According to rigid-ion Morse (force field), ScAlO3 perovskite (Pnma) (+0.75% biaxial strain in the (010) plane) has a volume per atom of 9.6 Å3/atom. When unstrained ScAlO3 (Pnma) is measured, the volume is 9.30 Å³/atom (283 K, diffraction). At the PBE+U level, HfZrTi$_2$O$_8$ (Pm, no. 6) (+1.6% biaxial strain in (001), no Poisson relaxation) (remark: doubtful) shows a hole eff. mass (directional harmonic avg.) of 2.671 m0. At the DFT-PBE level, CaSrHf$_2$O$_6$ (Pmm2, no. 25) shows a lowest optical-branch frequency at the BZ center (negative for an imaginary mode) of 65.82 cm^-1. At the DFT (LDA) level, β-diindium trisulfide (-1.5% biaxial strain in (001), no Poisson relaxation) shows a hole eff. mass (directional harmonic avg.) of 1.065 m0, an E$_{strain}$ of 4.492 meV atom⁻¹ and an average in-plane stress (tensile positive) of -2.040 GPa. According to DFT-PBE, cubic perovskite barium metastannate ([001] axis strained uniaxially by -1.5%) (remark: doubtful) has a hole eff. mass (directional harmonic avg.) of 1.011 m0. According to DFT (LDA), PbSn4Te5 (I4/mmm) (remark: doubtful: it includes the strain energy of another functional's geometry) has an enthalpy of formation of -0.30 eV/atom. At the mBJ level, In$_3$AlN$_4$ (Pm, no. 6) ([100] axis strained uniaxially by -1%) shows a m$_e$* of 0.18 m0. According to DFT-PBE, double perovskite Cs2AgInBr6 (Fm-3m) (remark: without LO-TO splitting) has a highest-frequency Γ mode without LO–TO splitting of 156 cm^-1. According to DFT-PBE, Zr$_3$Ta$_3$In$_4$ (Amm2, no. 38) has an enthalpy of formation of 0.12 eV/atom. According to DFT (LDA), AgCu2Sn (Pmmn) has a calculated energy band gap of 0.00 eV. According to LDA (VWN), Ti$_3$V$_2$Ge$_3$ (P6$_3$/mcm, no. 193) ([0001] axis strained uniaxially by -0.8%) has a calculated energy band gap of 0.00 eV. At the DFT-PBEsol level, SnPbGe2 (P-4m2) (-3% uniaxial strain along [001]) shows an average lateral strain of 1.070 %. At the DFT-PBE level, GaSn2N (P63/mmc) shows a mass density of 6.761 g/cc, a nearest-neighbor distance averaged over all atoms of 2.641 Å, a length of lattice vector a of 3.300 Å, a lattice constant c of 16.73 Å and a mean bond length between the Ga site and its 12 nearest neighbours of 3.294 Å. According to DFT-PBE, TaWSi$_4$ (C2/m, no. 12) ([100] axis strained uniaxially by +1.5%) has a longest Si–X distance (X = first-shell neighbor) of 2.712 Å and an average lateral strain of -0.275 %. According to DFT-PBEsol, NbCoCu (Imma, no. 74) ((001) in-plane biaxial strain of +0.8%) has a magnetic moment per atom of 0.11 Bohr magnetons per atom. According to DFT-PBE, a two-dimensional crystal of SnSSe has an enthalpy of formation of -0.36 eV/atom.